Computed values

| crystal | symmetry | system | experiment | functional | remark | result |
|---|---|---|---|---|---|---|
| MgHgZn2O4 | Pmm2 | - | - | PET-OMAD-S+D3(BJ) (machine-learned potential) | without LO-TO splitting | highest-frequency Γ mode without LO–TO splitting 561 cm⁻¹ |
| SrNi2Si | Pmmn | - | - | PBEsol | - | atomic volume 18.0 Å³ per atom |
| CaSn2Sb | P4/mmm | -1.5% biaxial strain in the (001) plane | - | HSE06 | - | DOS within ~0.2 eV of EF 0.451 states/eV per atom; mean biaxial stress (tension positive) -1.270 GPa |
| Zr2TiAg3Zn3In3 | Cmm2 | - | - | HSE06 | - | heat of formation -0.19 eV/atom |
| FrTl2NbS4 | I-42m | - | - | r²SCAN+D3(BJ)-ATM | - | total (electronic + ionic) dielectric constant 14.6 |
| AgBaIrH6 | F-43m | - | - | PBEsol | - | calculated Eg^dir 3.179 eV |
| Y6NbS12 | R-3 | - | - | MACE-MPA-0 (machine-learned potential) | - | atomic volume 23.5 Å³ per atom |
| CdHg2Zn3Se6 | P3m1 | - | - | PET-MAD-S 1.6+D3(BJ) (machine-learned potential) | - | atomic volume 25.5 Å³ per atom |
| RbGaBr3 | C2/m | - | - | r²SCAN | - | atomic volume 37.1 Å³ per atom |
| orthorhombic CuGeO3 | - | -0.5% uniaxial strain along [010] | unstrained CuGeO3 (orthorhombic, Pmma): highest zone-centre phonon 880 cm⁻¹ (powder, 300 K, FT-Raman spectroscopy) | r²SCAN+D3(BJ) | not the ground state; without LO-TO splitting | highest-frequency Γ mode without LO–TO splitting 867 cm⁻¹ |
| AgH4MoNSe4 | I-4 | - | - | r²SCAN+D3(BJ) | without LO-TO splitting | highest-frequency Γ mode without LO–TO splitting 3367 cm⁻¹ |
| Co2Fe3 | C2/m | +2.4% biaxial strain in the (001) plane | - | r²SCAN | - | DOS within ~0.2 eV of EF 0.441 states/eV per atom; spin polarization near EF -39.57 %; largest single-site spin moment (m_max) 2.896 μB; strain energy per atom 16.53 meV atom⁻¹; mean biaxial stress (tension positive) 9.204 GPa |